DFT results

| Crystal | Symmetry | Case | Theory | Remark | Result | experimental value |
|---|---|---|---|---|---|---|
| CoCrS2Br2 | - | freestanding sheet | AM05 | - | work function 5.35 eV | - |
| γ-Si3N4 | Fd-3m | - | PBEsol | - | lowest optical phonon at the zone centre (negative if imaginary) 309.4 cm⁻¹; mean electronic relative permittivity 5.302 | Si3N4 (P63/m): electronic permittivity = 4 |
| HfNb5N6 | C2/m | - | MACE-MPA-0 (machine-learned potential) | - | energy of formation -1.12 eV/atom | - |
| Zr3PtS8 | R-3m | -1% biaxial strain in the (11-20) plane | r2SCAN | doubtful | mean electron mass 0.44 m_e | - |
| LaH2Cl | P6/mmm | - | PBE | - | lowest optical phonon at the zone centre (negative if imaginary) -37.83 cm⁻¹ | - |
| SnMoTe4 | P2/m, #10 | - | PBEsol | - | energy of formation -0.09 eV/atom | - |
| K2NaAlF6 | Fm-3m | +0.75% biaxial strain in the (111) plane | PBE | without LO-TO splitting | top optical phonon 546 cm-1 | unstrained K2NaAlF6 (Fm-3m): highest zone-centre phonon = 590 cm⁻¹ (infrared band) |
| MgSiN2 | R3m, #160 | - | LDA | without LO-TO splitting | top optical phonon 1060 cm-1 | MgSiN2 (wurtzite-derived orthorhombic, Pna21): highest zone-centre phonon = 1026 cm⁻¹ (powder, Raman) |